Simulation summary

Task: estimate the hybrid DFT (HSE06) result for ordered Ti₀.₅Zr₀.₅O₂ [Cmmm].
Answer: theoretical direct band gap 3.831 eV
Experimentally, Ti0.5Zr0.5O2 (alloy, Pbcn) has a band gap of 3.65 eV (diffuse reflectance at room temperature).

Q: What does DFT (PBEsol) give for MnZnO₃ [R32] (-1.5% biaxial strain in the (0001) plane)?
A: The theoretical direct band gap is 1.213 eV.

Task: estimate the PBE0 result for Ge2SnN4 [P21/m].
Answer: theoretical direct band gap 2.998 eV

Q: What does rev-vdW-DF2 give for ordered WSe₀.₇₅Te₁.₂₅ [P3m1] (+0.8% biaxial strain in the (0001) plane)?
A: The theoretical direct band gap is 0.793 eV.

Q: What does DFT (LDA) give for GaAl₂N₃ [Immm]?
A: The theoretical direct band gap is 2.730 eV.
As measured, GaAl2N3 (alloy, P63mc) has a band gap of 4.87 eV (film, optical transmittance and reflectance).

Task: estimate the HSE06@PBE result for Ga7AlP3As5 [Cm].
Answer: theoretical direct band gap 1.500 eV

Task: estimate the HSE06@PBE result for ordered SnSe₁.₂₅S₀.₇₅ [Cm] (+1.5% uniaxial strain along [001]).
Answer: theoretical direct band gap 1.486 eV

Task: estimate the DFT (PBEsol) result for Sc₂InN₃ [P3̄m1].
Answer: theoretical direct band gap 0.963 eV

Q: What does GW (G0W0 from PBE) give for GaAl₂As₃ [P3m1] (on the lattice of GaAl2P3)?
A: The theoretical direct band gap is 2.514 eV.

Task: estimate the DFT (PBE) result for PbSnO₂ [R3m] (+3% biaxial strain in the (0001) plane).
Answer: theoretical direct band gap 1.405 eV

Q: What does DFT (PBE) give for thortveitite-type yttrium pyrosilicate (+1.5% biaxial strain in the (100) plane, other dimensions held)?
A: The theoretical direct band gap is 4.930 eV.

Q: What does rev-vdW-DF2 give for CsRbPdBr₅Cl [Imm2]?
A: The theoretical direct band gap is 0.417 eV.